DFT results

r²SCAN+rVV10 gives AgMo2(PO4)3 (space group C2/c) a volume of 13 Å³/atom.

DFT-r2SCAN gives Sr2Pa2O7 (space group Imma, No. 74) a volume of 17 Å³/atom.

DFT-HSE06 gives MgCd2BeS4 (space group Pc, No. 7) a volume of 21 Å³/atom.

DFT-r2SCAN predicts that WC (space group Fm-3m) has a volume of 10 Å³/atom. In experiments on WC (P-6m2), the volume is 10.38 Å³/atom (300 K, diffraction).

DFT-r2SCAN gives UReB4 (space group Pbam, No. 55) a volume of 10 Å³/atom.

DFT-PBEsol predicts that LiHfCu2 (space group I-42m) has a volume of 15 Å³/atom.

DFT (LDA) predicts that YPbSnGe (space group Cmcm, No. 63) has a volume of 24 Å³/atom.

r²SCAN+rVV10 predicts that Na4(BH4)3Br (space group P2/c, No. 13) has a volume of 10 Å³/atom.

DFT-r2SCAN gives Pd2PtSe3 (space group P42/mbc, No. 135) a volume of 20 Å³/atom.

DFT-r2SCAN predicts that NbW2B (space group P42/n, No. 86) has a volume of 14 Å³/atom.

DFT-r2SCAN gives CsPt4CdB2 (space group I-42m, No. 121) a volume of 21 Å³/atom.

DFT-r2SCAN predicts that cubic antiperovskite Mg3AsN has a volume of 15 Å³/atom.

r²SCANh gives RbCa7W7ReO32 (space group P-4, No. 81) a volume of 13 Å³/atom.

DFT-PBEsol predicts that KSc21B24Sb6N6 (space group P-62m) has a volume of 13 Å³/atom.

DFT-r2SCAN gives BaCu2P4 (space group Fddd) a volume of 19 Å³/atom.

DFT-r2SCAN gives CaHf2SiO7 (space group Cmcm, No. 63) a volume of 11 Å³/atom.

DFT-r2SCAN predicts that Pd5In2Ge (space group Pbam) has a volume of 16 Å³/atom.

DFT-r2SCAN predicts that K3WO5 (space group R-3m, No. 166) has a volume of 21 Å³/atom.

r²SCAN+rVV10 gives LiSr4BiTe3 (space group P4/nmm, No. 129) a volume of 35 Å³/atom.

DFT-r2SCAN predicts that Co2ZrIn (space group Fm-3m, No. 225) has a volume of 16 Å³/atom.

r²SCAN+rVV10 gives In2GaAlP4 (space group I-4, No. 82) a volume of 23 Å³/atom.

DFT-r2SCAN predicts that CaSc4O6 (space group Cmcm, No. 63) has a volume of 12 Å³/atom.

r²SCAN+U predicts that Ni8CrNb15O48 (space group P1, No. 1) has a volume of 11 Å³/atom.

DFT-PBEsol gives KAu5 (space group P6/mmm) a volume of 21 Å³/atom. When it is measured, the volume is 20.75 Å³/atom (diffraction).

DFT-r2SCAN gives Zr9Ga2C6 (space group C2/m, No. 12) a volume of 16 Å³/atom.

DFT-r2SCAN predicts that Zr5CdP4Te2 (space group P-3m1, No. 164) has a volume of 22 Å³/atom.

DFT-r2SCAN gives Fe5Al2Ge (space group P4/nmm, No. 129) a volume of 13 Å³/atom.

DFT-HSE06 gives GeW2O8 (space group P212121, No. 19) a volume of 15 Å³/atom.

DFT-r2SCAN predicts that AcAl4 (space group I4/mmm, No. 139) has a volume of 22 Å³/atom.

DFT-r2SCAN gives Ca2CuAlO4 (space group P4/mmm) a volume of 13 Å³/atom.

r²SCAN+rVV10 gives SiSe2 (space group I41/a, No. 88) a volume of 28 Å³/atom. Experimentally, SiSe2 (Ibam) has a volume of 28.28 Å³/atom (diffraction).

r²SCAN+rVV10 predicts that Pd2GaAlOs4As4Te6 (space group P-1, No. 2) has a volume of 20 Å³/atom.